DFT results

Compound  Symmetry  Case  observed  Functional  Remark  Result
Li2Cu2TeO6  C2/m  neutral Cu-on-Li antisite, 33-atom host supercell  -  optPBE-vdW  -  computed maximum gap around the Fermi energy 0.636 eV; computed energy gap between occupied and unoccupied states 0.141 eV
GeS2  Fdd2  substitutional Se on the S site (site 1 of 3), 1/24 substitution  undoped GeS2 (amorphous): optical gap = 3.07 eV  DD-r²SCANH  -  computed maximum gap around the Fermi energy 4.284 eV; computed energy gap between occupied and unoccupied states 4.284 eV
In3GaSe2S2  Cm  -  -  DFT (LDA)  -  computed maximum gap around the Fermi energy 1.111 eV; computed energy gap between occupied and unoccupied states 1.111 eV
Mg8Si8SeO23  Pm  -  -  AM05  doubtful: the cells may differ in a second way, such as a distortion that only some of them made, so their differences needn't come from the stated change  computed maximum gap around the Fermi energy 3.915 eV
Sn3Ge4Si5  Pm  substitutional Pb on the Si site (site 3 of 5), 1/10 substitution  -  TASK  -  computed maximum gap around the Fermi energy 0.334 eV; computed energy gap between occupied and unoccupied states 0.334 eV
InGaN2  Pc  As substituting for N (site 3 of 4), 1 in 16  In0.5Ga0.5N (alloy, wurtzite, P63mc): band gap = 1.75 eV (film, 295 K, optical absorption)  DD-RSH-CAM  -  computed maximum gap around the Fermi energy 1.178 eV; computed energy gap between occupied and unoccupied states 1.178 eV
LaCu4Ga  F-43m  Zn substituting for Cu, 1 in 16  -  hybrid DFT (HSE06)  -  computed maximum gap around the Fermi energy 0.302 eV; computed energy gap between occupied and unoccupied states 0.000 eV
WMo3Se5Te3  P1  substitutional I on the Te site (next to 2 Mo and 1 W), 1/6 substitution  -  rVV10  doubtful: it relaxed to a cell whose proportions differ from the given one's by over 8%  computed maximum gap around the Fermi energy 0.295 eV; computed energy gap between occupied and unoccupied states 0.000 eV
In4Al3P2As5  P1  S substituting for As (site 2 of 5), 1 in 10  -  DFT-PBEsol  -  computed maximum gap around the Fermi energy 0.604 eV; computed energy gap between occupied and unoccupied states 0.000 eV
wurtzite InAs  P63mc  Si substituting for As, 6.25% Si  InAs (wurtzite, P63mc): band gap = 0.48 eV (nanostructure, 10 K, polarized photocurrent spectroscopy)  hybrid DFT (HSE06)  -  computed maximum gap around the Fermi energy 0.333 eV; computed energy gap between occupied and unoccupied states 0.000 eV
YCuTe2  P2/m  substitutional P on the Te site (next to 2 Cu), 1/16 substitution  undoped YCuTe2 (low-temperature trigonal, P-3m1): band gap = 0.6 eV (ceramic)  hybrid DFT (HSE06)  -  computed maximum gap around the Fermi energy 0.869 eV; computed energy gap between occupied and unoccupied states 0.000 eV
In2Al3As3Sb2  Imm2  -  -  DD-RSH-CAM  -  computed maximum gap around the Fermi energy 1.058 eV; computed energy gap between occupied and unoccupied states 1.058 eV
Pb3SSeTe  P3m1  -  -  DFT (r2SCAN)  -  computed maximum gap around the Fermi energy 0.806 eV; computed energy gap between occupied and unoccupied states 0.806 eV
Al3As2Sb  P1  -  -  hybrid DFT (HSE06)  -  computed maximum gap around the Fermi energy 1.647 eV; computed energy gap between occupied and unoccupied states 1.647 eV
RbNa4I5  C2/m  -  -  DFT (LDA)  -  computed maximum gap around the Fermi energy 3.256 eV; computed energy gap between occupied and unoccupied states 3.256 eV
Na5BrI4  I4/mmm  Te substituting for I (site 2 of 2), 1 in 12  -  hybrid DFT (HSE06)  -  computed maximum gap around the Fermi energy 2.489 eV; computed energy gap between occupied and unoccupied states 1.213 eV; net magnetic moment of the simulation cell (spin only) 1 Bohr magnetons; largest local spin magnetic moment μ_spin 0.638 Bohr magnetons
Mg2SiO4  Fd-3m  -  Mg2SiO4 (forsterite, Pnma): band gap = 8.4 eV (single crystal)  hybrid DFT (HSE06)  -  computed maximum gap around the Fermi energy 6.998 eV; computed energy gap between occupied and unoccupied states 6.998 eV
SrLaAgS2Te  Cmcm  neutral S-on-Ag antisite, 36-atom host supercell  -  DFT (r2SCAN)  -  computed maximum gap around the Fermi energy 1.131 eV; computed energy gap between occupied and unoccupied states 0.000 eV
MgZnSn2As4  I-4  substitutional S on the As site, 1/16 substitution  -  hybrid DFT (HSE06)  -  computed maximum gap around the Fermi energy 0.703 eV; computed energy gap between occupied and unoccupied states 0.000 eV
Ca3Al2P4  C2/c  Se substituting for P (6-fold site), 1 in 16  -  hybrid DFT (HSE06)  -  computed maximum gap around the Fermi energy 1.873 eV; computed energy gap between occupied and unoccupied states 0.000 eV
orthorhombic CuGeO3  Pmma  Ni substituting for Ge, 1 in 6  undoped CuGeO3 (Pmma): optical gap = 3.5 eV (roughly, at an unstated temperature, from the absorption edge)  hybrid DFT (HSE06)  not the ground state; doubtful  computed maximum gap around the Fermi energy 1.687 eV; computed energy gap between occupied and unoccupied states 0.470 eV; net magnetic moment of the simulation cell (spin only) 2 Bohr magnetons; largest local spin magnetic moment μ_spin 1.989 Bohr magnetons
AgTlGeF6  P312  substitutional O on the F site, with 5.56% oxygen  -  DFT (r2SCAN)  -  computed maximum gap around the Fermi energy 2.802 eV; computed energy gap between occupied and unoccupied states 0.927 eV
InGa3TeS3  P3m1  substitutional Zn on the Ga site (site 1 of 3), 1/12 substitution  -  B3PW91  doubtful: the k-mesh, or the interpolation on it, may be too coarse  computed maximum gap around the Fermi energy 1.302 eV; net magnetic moment of the simulation cell (spin only) 0.500 Bohr magnetons; largest local spin magnetic moment μ_spin 0.109 Bohr magnetons
scheelite-type HfGeO4  -  substitutional Co on the Ge site, 1/8 substitution  -  DFT-PBEsol  -  computed maximum gap around the Fermi energy 1.769 eV; computed energy gap between occupied and unoccupied states 0.191 eV